Calculated properties

## In2GeSiO7 (Cm), -1.6% biaxial strain in the (100) plane
SevenNet-0 (machine-learned potential) results
average volume per atom: 13 Å^3/atom

## hexagonal TaSSe (P-6m2)
PBE+D3(BJ) results
average volume per atom: 20 Å^3/atom

## trigonal GaInN2 (P3m1)
vdW-DF2 results
average volume per atom: 15 Å^3/atom

## cubic BiAg3 (Pm-3m)
PET-OMAD-S (machine-learned potential) results
average volume per atom: 20 Å^3/atom

## rhombohedral CrPC (R-3m)
rev-vdW-DF2 results
average volume per atom: 11 Å^3/atom

## Sc2InC (P63/mmc)
PET-OMAD-S (machine-learned potential) results
average volume per atom: 18 Å^3/atom

## L12 CoNi3 (Pm-3m)
MEAM (force field) results
average volume per atom: 11 Å^3/atom

## orthorhombic Cr2MoSi6 (C222), biaxial ε∥ = -0.5%, (010) plane
MACE-MPA-0+D3(BJ) (machine-learned potential) results
average volume per atom: 12 Å^3/atom

## monoclinic MoW2GeSi5 (Cm), biaxial ε∥ = +1%, (100) plane
DFT (PBEsol) results
average volume per atom: 14 Å^3/atom

## CaF2-type NiSi2, biaxial ε∥ = +0.75%, (001) plane
GFN1-xTB (tight binding) results
average volume per atom: 15 Å^3/atom
measured: unstrained NiSi2 (Fm-3m): volume = 13.17 Å³/atom (diffraction)

## rock-salt YTe (Fm-3m)
DFT (r2SCAN) results
average volume per atom: 29 Å^3/atom
measured: volume = 28.57 Å³/atom (diffraction)

## PbCdSSe (P4/mmm)
PET-OMat-S (machine-learned potential) results
average volume per atom: 26 Å^3/atom

## monoclinic NiPt2CoSi4 (Pm)
MACE-MPA-0 (machine-learned potential) results
average volume per atom: 14 Å^3/atom

## SnSi5C2 (Cm), +1.5% biaxial strain in the (001) plane
DFT (r2SCAN) results
average volume per atom: 17 Å^3/atom

## monoclinic GeC (Cm)
PET-OMAD-S (machine-learned potential) results
average volume per atom: 12 Å^3/atom

## orthorhombic Zn3MnSeTe3 (Amm2), at 1 GPa
PET-OMat-S (machine-learned potential) results
average volume per atom: 28 Å^3/atom